Simulation summary

| crystal | symmetry | case | method | result | experimental value |
|---|---|---|---|---|---|
| Zn5S3Te2 | Cm | neutral Te-on-Zn antisite (site 2 of 5), 30-atom cell | r2SCAN | computed widest gap near the Fermi level 0.829 eV; computed gap between filled and empty levels 0.829 eV | - |
| monoclinic Hg$_{2}$AsCl$_{2}$ | C2/m, No. 12 | neutral vacancy on the Hg sublattice (V$_\text{Hg}$) (next to 1 As and 1 Cl), 40 atoms per supercell | HSEsol | computed widest gap near the Fermi level 1.345 eV; computed gap between filled and empty levels 0.526 eV | - |
| triclinic U$_{3}$H$_{2}$O$_{10}$ | P$\bar{1}$, No. 2 | N on the O site (N$_\text{O}$) (site 5 of 5), 1/20 substitution | HSE06 | computed widest gap near the Fermi level 2.032 eV; computed gap between filled and empty levels 1.853 eV; net spin moment of the cell 1 μB; largest spin moment on one atom 0.484 μB | - |
| tetradymite-type Bi$_{2}$Se$_{2}$Te | - | Br on the Se site (Br$_\text{Se}$), 1/14 substitution | HSE06+D3(BJ) | computed widest gap near the Fermi level 1.133 eV; computed gap between filled and empty levels 0.000 eV | undoped Bi2Se2Te (alloy, R-3m): band gap = 0.25 eV (ARPES at 10-80 K) |